First-principles data

Within DFT (PBEsol), La₄As₂SSe₂ (C2/m) (-2% uniaxial strain parallel to [010]) is found to have a volume per atom of 26.9 Å³ per atom.
Within PET-OMAD-S (machine-learned potential), NbPtIn (P6̄2m) is found to have a volume per atom of 17.4 Å³ per atom.
Ti₅Mo₃ (P4/mmm) was studied in MS-B86bl, where its volume per atom equals 16.3 Å³ per atom.
Within rev-vdW-DF2, NbCr2Se5S (Cm) (+0.5% uniaxial strain along [010]) is found to have a volume per atom of 20.1 Å³ per atom.
RhSbS (Pmn21) was studied in MACE-MPA-0 (machine-learned potential), where its volume per atom equals 19.6 Å³ per atom.
LaCoIrAsP (C222) was studied in DFT (PBEsol), where its volume per atom equals 17.3 Å³ per atom.
Within MACE-MPA-0 (machine-learned potential), Nb₄GaC₂P (P6̄m2) (at a pressure of 4.5 GPa) is found to have a volume per atom of 14.0 Å³ per atom.
Experimentally, unstrained Au3Mg (Cmcm) has a volume of 16.92 Å³/atom (diffraction). Au₃Mg (I4/mmm) (+1% uniaxial strain parallel to [001]) was studied in hybrid DFT (HSE06), where its volume per atom equals 17.4 Å³ per atom.
Pb2ZnS2Se (Cmc21) (-1.5% biaxial strain in the (001) plane) was studied in PET-OMAD-S (machine-learned potential), where its volume per atom equals 27.4 Å³ per atom.
As measured, PdTe2 (P-3m1) has a volume of 23.90 Å³/atom (113 K, diffraction). PdTe₂ (Pa3̄) was studied in SCAN, where its volume per atom equals 23.8 Å³ per atom.
W₃N (P6₃22) was studied in MACE-MPA-0 (machine-learned potential), where its volume per atom equals 13.6 Å³ per atom.
W₃Se₃S₂Te (Cm) was studied in rev-vdW-DF2, where its volume per atom equals 20.5 Å³ per atom.
Within HSE06+D3(BJ), TaW₃S₄Se₄ (Imm2) is found to have a volume per atom of 18.2 Å³ per atom.
CuClI (P1̄) was studied in r2SCAN+D3(BJ), where its volume per atom equals 25.7 Å³ per atom.
Within MACE-MPA-0 (machine-learned potential), Hg2Ge2As3P (C2) is found to have a volume per atom of 25.4 Å³ per atom.
In experiments on C10H6O6 (C2/c) at ambient pressure, the volume is 10.47 Å³/atom (296 K, diffraction). C₁₀H₆O₆ (C2/c) (at a pressure of 4.5 GPa) was studied in r2SCAN+D3(BJ), where its volume per atom equals 8.3 Å³ per atom.
HfCuPb (Pnma) (+2% biaxial strain in the (100) plane) was studied in MACE-MPA-0 (machine-learned potential) (remark: doubtful: it relaxed to a cell whose proportions differ from the given one's by over 8%), where its volume per atom equals 20.1 Å³ per atom.
Within PET-OMAD-S+D3(BJ) (machine-learned potential), ScSeCl (Pmmn) is found to have a volume per atom of 22.8 Å³ per atom.
Ir₂CoPdSi₂ (P3m1) was studied in PET-OMat-S (machine-learned potential), where its volume per atom equals 13.4 Å³ per atom.
As measured, LiTaO3 (R3c) has a volume of 10.57 Å³/atom (293 K, diffraction). Within DFT (PBEsol), ferroelectric LiTaO₃ (R3c) is found to have a volume per atom of 10.5 Å³ per atom.
KPbGeO₃F (P6̄m2) was studied in DFT (r2SCAN), where its volume per atom equals 19.4 Å³ per atom.
Within DFT (r2SCAN), V4O5 (I4/m) is found to have a volume per atom of 10.5 Å³ per atom.
TiMoFe₂As₄ (Pm) was studied in PET-OMat-S (machine-learned potential), where its volume per atom equals 15.6 Å³ per atom.
Within DFT (PBEsol), TiZr₂Rh₄Zn (R3̄m) is found to have a volume per atom of 15.6 Å³ per atom.
GaAlBP₃ (Cm) was studied in SevenNet-0 (machine-learned potential), where its volume per atom equals 17.4 Å³ per atom.
Within DFT (PBEsol), Na₄C₄P₃N (Fmm2) (Fmm2-type ordering) is found to have a volume per atom of 20.4 Å³ per atom.
Within DFT (PBEsol), Ba3Sr3SnPb2Ge3 (C2) is found to have a volume per atom of 33.6 Å³ per atom.
Within DFT (PBEsol), GaIn₄P₂As₃ (R3m) is found to have a volume per atom of 26.0 Å³ per atom.
Sc₆CrIr₅ (Immm) (at a pressure of 6 GPa) was studied in DFT (PBEsol), where its volume per atom equals 15.8 Å³ per atom.
HfTaCSi (R3m) was studied in DFT (r2SCAN), where its volume per atom equals 14.7 Å³ per atom.
Within DFT (PBEsol), Cr₅Co (Cmmm) (remark: not the ground state) is found to have a volume per atom of 11.1 Å³ per atom.
Within DFT (r2SCAN), Ta₅VCoSb (Pmm2) is found to have a volume per atom of 16.9 Å³ per atom.